CsCl-type IrGa (space group Pm3̄m) by r2SCAN -> density ρ 15.69 g/cc, formation energy with respect to competing phases 11 meV per atom, E_coh per atom 5.41 eV atom⁻¹, total DOS at the Fermi energy 0.26 per eV per atom
In₄Se₅S (space group Imm2) by r2SCAN -> total magnetic moment per atom 0.00 μ_B/atom
Nb₁₀O₂₃ (niobium oxide) (space group C2/m), (001) surface, slab: large by BEEF-vdW, on RPBE's structures -> H adsorption energy (BEEF-vdW) 0.79 eV
Ta₂PtSe₇ (tantalum platinum selenide) (space group C2/m), (401) surface by r²SCAN+rVV10 -> surface energy per unit area 0.24 J m⁻²
SiC (space group P4₂/mnm) by r2SCAN -> rigidity modulus 160 GPa, elastic modulus 383 GPa [measured: SiC (hexagonal (α), P63mc): shear modulus = 168.3 GPa (293 K); SiC (phase not stated): Young's modulus = 400 GPa (whisker)]
BaLa₂O₄ (barium lanthanum oxide) (space group Pnma), (001) surface by r²SCAN+rVV10 -> ionisation energy 4.63 eV
stannite Cu2HgSiTe4 (space group I-42m) by HSE06 -> calculated Eg 0.85 eV
LiCe₂Os₃ intermetallic (space group C2/m), (001) surface by r2SCAN -> surface energy per unit area 1.07 J m⁻²
Ba₂O(O₂) (space group Pbcn) by r2SCAN -> ΔHf -2.28 eV atom⁻¹
Na₂BiNbO₆ (sodium bismuth niobium oxide) (space group R3) by HSE06 -> calculated Eg 2.55 eV
TaW2C2N (space group Amm2), no spin by r2SCAN -> volume 10.6 A^3/atom
HgAl₂S₄ (mercury aluminum sulfide) (space group Fd3̄m) by HSE06 -> calculated Eg 2.37 eV
ScZrBi2 (space group P-3m1) by r²SCAN+rVV10 -> ΔHf -0.66 eV atom⁻¹
Ag2W2O7 (space group Fd-3m) by a learned potential, on a structure that the potential relaxed and DFT didn't -> volume of the MLFF-optimized structure without DFT optimization 12.34 A^3/atom, E_f (MLIP energy and geometry, not DFT-relaxed) -1.493 eV atom⁻¹, MLIP energy above competing phases (MLIP-relaxed structure, no DFT relaxation) 184 meV per atom [measured: Ag2W2O7 (P-1): volume = 13.88 Å³/atom (diffraction)]
SnS (tin sulfide) (space group R3) by DD-RSH-CAM with spin-orbit coupling -> calculated Eg 1.87 eV [measured: SnS (Pnma): band gap = 1.06 eV (single crystal, XPS and inverse photoemission)]
AgAlCr₄Te₈ (silver aluminum chromium telluride) (space group F4̄3m) by PBEsol -> density ρ 6.26 g/cc
Rh2SnTe (space group P21/m) by HSE06 -> calculated Eg 0.00 eV
In₈CAs₇HS₃₁ (space group P1), (100) surface by r²SCAN+rVV10 -> surface energy per unit area 0.32 J m⁻²
Sr₂MnGeO₆ (space group Fm3̄m) by HSE06 -> calculated smallest direct band-gap energy Eg,dir 1.79 eV
Au₅Zn intermetallic (space group C2/m), (001) surface by LDA -> surface energy per unit area 1.06 J m⁻²
Li8TaO6 (space group P-1) by HSE06 -> calculated Eg 1.72 eV
LuCuO₂ (lutetium copper oxide) (space group P6₃/mmc) by DD-r²SCANH with spin-orbit coupling -> difference between the lowest direct and fundamental band gaps (E_dir − Eg) in DD-r2SCANH 0.18 eV
Ba₁₆TiOsW₆O₄₀ (space group Cm), (101̄) surface by r2SCAN (remark: may be polar) -> surface energy per unit area 0.60 J m⁻²
Nb₁₂InSnSi₄C₆ (space group P6̄) by r2SCAN -> rigidity modulus 99 GPa, elastic modulus 253 GPa
jervisite (NaScSi₂O₆), (110) surface by r2SCAN -> surface energy per unit area 0.97 J m⁻²
HfGeTe (space group P4/nmm) by r²SCAN+rVV10 -> weighted surface energy of the Wulff shape 0.62 J m⁻², relative area of the most exposed facet family in the Wulff construction 64 %, flatness of the equilibrium crystal habit 3.75, elongation of the Wulff shape 1, sphericity of the Wulff shape 0.70, formation energy of a 5-nanometer particle -0.627 eV atom⁻¹
Pd₄Au₃In intermetallic (space group P4/mmm) by r2SCAN -> density ρ 14.30 g/cc, formation energy with respect to competing phases 6 meV per atom, E_coh per atom 3.94 eV atom⁻¹, total DOS at the Fermi energy 0.27 per eV per atom
CoGe₂ (cobalt germanide) (space group Cmce) by r2SCAN -> ΔHf -0.01 eV atom⁻¹
Ca4NiHf3O12 (space group P-1), element: O by r2SCAN -> surface oxygen vacancy formation energy -0.16 eV
Si2O(PO4)2 (space group P1) by HSE06 -> calculated smallest direct band-gap energy Eg,dir 7.76 eV
YHfNi₂ intermetallic (space group Amm2) by r2SCAN -> total magnetic moment per atom 0.00 μ_B/atom
AgAsS₂ (space group P1̄), NM calculation by r²SCAN+rVV10 -> volume 22.2 A^3/atom [measured: AgAsS2 (R-3): volume = 21.44 Å³/atom (diffraction)]